Simulation summary

Compound, Space group, Case, Functional, Remark, Result, experiment
TiTa3V2N6, #155, -, r2SCAN, -, average volume per atom 10 Å3/atom, -
VSnO2, #166, -, r2SCAN, -, length of lattice vector a 3.068 Å; lattice parameter c 19.88 Å; ρ 6.197 g/cm3; average distance from each atom to its closest neighbor 2.106 Å, -
Ni2Au, #139, -, AM05, -, average volume per atom 13 Å3/atom, -
Zr4AlC2Sb, P-6m2, -, r2SCAN, -, computed band-gap energy 0.0 eV, -
Cu2ZnI2Cl2, #35, -, PBEsol, -, hole effective mass m_h* harmonically averaged over directions 0.709 m_0; isotropic shear modulus μ (Hill approximation) 13.05 GPa; Young's modulus (Voigt–Reuss–Hill average) 34.21 GPa; max. Γ phonon freq. (computed cell) 263.6 1/cm; formation energy referenced to the P-42m phases of Cu2ZnI4 and Cu2ZnCl4 14.89 meV atom⁻¹; ν_H 0.310, -
ordered In0.25Al0.75S, #186, -, PET-MAD-S 1.6+D3(BJ) (machine-learned potential), -, enthalpy of formation -1.0 eV atom⁻¹, -
LaSc2H3At6, #8, -, rVV10, -, average volume per atom 28 Å3/atom, -
Ga2Al5As2Sb5, R3m, +2.4% uniaxial strain along [0001], LDA, -, "elastic strain energy 4.929 meV atom⁻¹; σ (uniaxial, tension positive) 2.475 GPa", -
ordered Ge0.5Si0.5O2, #109, "ε_[110] = +2%, uniaxial", rigid-ion Morse (force field), -, average volume per atom 9 Å3/atom, -
ordered SnS0.25Te0.75, #166, "ε_[11-20] = +2%, uniaxial", PBEsol, "doubtful: differences from other cells or methods may come from unequal k-meshes, smearings or other settings; without LO-TO splitting", ω_max(Γ) 182 1/cm, -
In3SbSe2, #139, -, PBEsol, without LO-TO splitting, ω_max(Γ) 153 1/cm, -
CsKIn2O2, #8, under +1.2% shear between [001] and [010], PET-OMat-S (machine-learned potential), -, elastic strain energy 0.177 meV atom⁻¹; shear component of the stress tensor 0.163 GPa, -
MoFe2ScN, P4/mmm, -, r2SCAN, not the ground state, net spin moment 0.9 μB per atom, -
ordered Ta0.5Nb0.5W, #12, -, r2SCAN+rVV10+SOC, -, density of states N(E) averaged over approximately E_F ± 0.2 eV 0.746 states/eV per atom; ⟨v_F⟩ 6.015 10⁵ m/s, -
SrAg2S2, #164, -, r2SCAN, -, ρ 5.471 g/cm3; average distance from each atom to its closest neighbor 2.726 Å; length of lattice vector a 4.283 Å; lattice parameter c 7.020 Å; average of the 4 shortest interatomic distances from the S site 2.664 Å, -
Hg2Zn3Se4Te, #160, at a pressure of 4 GPa, r2SCANh, -, average volume per atom 25 Å3/atom, -
B19 WIr, -, +1.6% (001) biaxial strain, PET-OMat-S (machine-learned potential), -, average volume per atom 16 Å3/atom, unstrained WIr (Pmma): volume 14.78 Å³/atom (diffraction)
Cs2AuCl, #63, -, HSE06, -, length of lattice vector a 5.030 Å; cell length b 27.52 Å; lattice parameter c 5.043 Å; ρ 4.740 g/cm3; average distance from each atom to its closest neighbor 3.366 Å; minimum first-shell distance around Cs 3.448 Å, -
TaCo2As2, #164, -, PBEsol, -, K_0 193 GPa, -
beta-magnesium silicide, -, -, r2SCANh, -, computed band-gap energy 0.8 eV, band gap 0.77 eV (extrapolated to 0 K)
Si4S7O, #1, at the lattice parameters of Ge4S7O, LDA, -, computed smallest valence-to-conduction band gap at the same k-point 2.780 eV, -
Cs2PbCl4Br2, #139, -, LDA, doubtful, hole effective mass m_h* harmonically averaged over directions 1.069 m_0, -
AuSiAs, #160, "ε_[11-20] = +3%, uniaxial", HSE06, -, computed band-gap energy 1.2 eV, -
Y3SbTe2, Immm, -, BEEF-vdW, doubtful: it includes the strain energy of another functional's geometry, enthalpy of formation -1.3 eV atom⁻¹, -
La3As2Se, #12, -, r2SCAN, -, length of lattice vector a 7.546 Å; cell length b 13.10 Å; lattice parameter c 4.360 Å; ρ 6.093 g/cm3; average distance from each atom to its closest neighbor 3.059 Å; average distance from As to its 6 nearest neighbors 3.069 Å, -
Cd4ZnS4Se, R3m, -, optB86b-vdW, doubtful: it includes the strain energy of another functional's geometry, enthalpy of formation -0.7 eV atom⁻¹, -
YRuIr, #74, -, LDA, -, density of states N(E) averaged over approximately E_F ± 0.2 eV 0.974 states/eV per atom, -
Na4H3F, #139, -, PBEsol, -, lowest optical phonon frequency at Γ (imaginary shown as negative) 142.3 1/cm, -
CsTaOBrF3, #1, -, HSE06+D3(BJ), -, Θ_D (elastic) 146.9 K, -
AlBN2, Pm, "+2% uniaxial strain along [100], other dimensions held", r2SCAN+rVV10, -, average distance from each atom to its closest neighbor 1.530 Å; minimum first-shell distance around N 1.372 Å; maximum first-shell N–neighbour separation r_max 1.609 Å, -
InLiSn, #216, -, PBEsol, -, intrinsic resistivity at 300 K 17 μΩ cm, -
W2N (ditungsten nitride), #194, "(10-10) biaxial strain, ε_∥ = +4.5%, ε_⊥ = 0", PET-MAD-S 1.6 (machine-learned potential), without LO-TO splitting, ω_max(Γ) 471 1/cm, -